## Ba2ZrSnO6 (P4/mmm), -1.2% biaxial strain in the (001) plane
mBJ results
mean electron effective mass: 0.34 electron masses

## L21 Ni2MnIn
DFT (PBE) results
lowest optical phonon at the zone centre (negative if imaginary): 147.3 cm⁻¹

## SnGeSiO6 (P2)
DFT (PBE) results
volume: 17.7 Å³ per atom

## ordered In0.75Ga0.25Te0.25Se0.75 (P3m1), uniaxially strained by +2% along [11-20]
PBE+D3(BJ) results
energy relative to the unstrained cell: 1.849 meV/atom
uniaxial stress, positive in tension: 1.047 GPa

## H4Pb2CuO4Cl2 (P4mm), +1% biaxial strain in the (001) plane
DFT (PBEsol) results
strain normal to the (001) plane: -0.749 %

## Sn2SbNbO6 (Pmm2)
DFT (r2SCAN) results
volume: 15.1 Å³ per atom

## Re2S3Se, sheet
PBE+SOC results
remark: doubtful
work function: 4.60 eV

## Bi2InSbTe6, sheet, +0.5% biaxial strain in its plane
HSE03 results
calculated band gap: 0.68 eV

## intermetallic YGa2 (P6/mmm)
DFT (PBEsol) results
remark: without LO-TO splitting
highest zone-center phonon frequency: 275 cm⁻¹

## NbWSe4, sheet, on the lattice of NbWS4
DFT (PBEsol) results
work function: 5.42 eV

## HfTa3C4 (C2/m)
DFT (r2SCAN) results
volume: 11.4 Å³ per atom

## H2Sb2TiO6 (P-3m1)
MACE-MPA-0+D3(BJ) (machine-learned potential) results
volume: 15.4 Å³ per atom

## ordered HfGe0.5Sn0.5 (R3m)
DFT (PBE) results
volume: 23.0 Å³ per atom

## Chevrel-phase Mo6TlSe8
SCAN results
remark: doubtful: it includes the strain energy of another functional's geometry
formation energy: -0.55 eV per atom

## MgZn5S6 (P3m1)
DFT (PBE) results
volume: 20.6 Å³ per atom

## ordered In0.5Ga0.25Al0.25As (Cm)
GW (G₀W₀@PBEsol) results
calculated band gap: 0.87 eV

## ordered W0.5Mo0.5SSe (P3m1), -2.4% equibiaxial strain in (0001)
PBE+D3(BJ) results
lattice constant a: 3.137 Å
lattice constant c: 25.05 Å
density: 7.803 g/cm³
mean distance to the nearest neighbour: 2.444 Å
shortest distance from Mo to its first shell of neighbours: 2.389 Å
longest distance from Mo to its first shell of neighbours: 2.511 Å

## Al4AsPSb2 (Pm), Pm order with 46% unlike pairs
DFT (PBE) results
lattice constant a: 5.898 Å
lattice constant b: 4.183 Å
lattice constant c: 8.393 Å
density: 3.667 g/cm³
mean distance to the nearest neighbour: 2.490 Å

## Si8Ge7C (F-43m), +2% biaxial strain in the (001) plane
DFT (PBEsol) results
density: 3.820 g/cm³
mean distance to the nearest neighbour: 2.278 Å
shortest distance from Ge to its first shell of neighbours: 2.363 Å
longest distance from Ge to its first shell of neighbours: 2.467 Å
strain normal to the (001) plane: -1.720 %

## molybdenum chromium nitride (Mo3CrN4) (C2/m), at p = 10 GPa
DFT (PBEsol) results
remark: doubtful
largest spin moment on one atom: 0.703 μB

## HFeSe2 (Pnnm), +3% equibiaxial strain in (100)
DFT (LDA) results
volume: 13.7 Å³ per atom

## wurtzite InP, uniaxially strained by +2% along [0001]
HSE06@PBE results
calculated band gap: 1.13 eV
lab value: InP (P63mc): band gap = 1.42 eV (nanostructure, 300 K, photoluminescence)

## ordered YTa0.5Nb0.5O4 (C2), uniaxially strained by +1.2% along [100]
DFT (PBEsol) results
lattice constant a: 7.043 Å
lattice constant b: 10.88 Å
lattice constant c: 5.064 Å
density: 6.616 g/cm³
mean distance to the nearest neighbour: 1.960 Å
shortest distance from Nb to its first shell of neighbours: 1.853 Å

## chromium molybdenum nitride (CrMoN2) (Cm), +2.4% equibiaxial strain in (100)
DFT (PBEsol) results
lattice constant a: 9.449 Å
lattice constant b: 5.663 Å
lattice constant c: 5.501 Å
density: 7.941 g/cm³
strain normal to the (100) plane: -1.605 %